Computed values

GGA-PBE predicts that V4CoB2Ge (space group I4/mcm) has a magnetic moment per atom of 0.10 μB/atom.

GGA-PBEsol gives GeSi3 (space group Fmm2) (-1.5% uniaxial strain along [001], other dimensions held) a lowest Γ-point phonon frequency excluding acoustic modes (imaginary reported as negative) of 110.3 cm-1.

GGA-PBE gives SiO2 (space group P2_12_12_1) (-1.5% biaxial strain in the (100) plane) a length of lattice vector a of 7.071 angstrom, a cell parameter along the b axis of 7.079 angstrom, a unit-cell edge length c of 7.080 angstrom, a crystal density of 2.252 g/cc, a mean nearest-neighbour distance of 1.626 angstrom and a smallest first-neighbour distance of oxygen of 1.626 angstrom. In the lab, SiO2 (P212121) shows a = 7.09, b = 7.22, c = 7.3 Å (diffraction, on the paper's own axes). In the lab, unstrained SiO2 (β-tridymite, P212121) shows a density of 2.239 g/cm³ (428 K).

LAK gives Pb2CaTa3O9 (space group P4/mmm) (remark: doubtful: it includes the strain energy of another functional's geometry) an enthalpy of formation of -2.57 eV atom⁻¹.

GGA-PBE predicts that ZrSi2O6 (space group C222) (+4.5% shear strain between [001] and [100]) has a strain energy per atom of 2.053 meV per atom and a shear stress τ of 0.917 GPa.

PET-MAD-S 1.6 (machine-learned potential) predicts that Co3NiSi8 (space group C2/m) has a V/N of 12.5 Å³/atom.

GGA-PBE predicts that C15 CaPd2 has a length of lattice vector a of 7.741 angstrom, a crystal density of 7.245 g/cc and a mean nearest-neighbour distance of 2.894 angstrom. Experiment gives it a = 7.665 Å (C15 Cu2Mg type).

GGA-PBEsol predicts that a nanosheet of TiVZrS6 has a work function of 5.74 eV.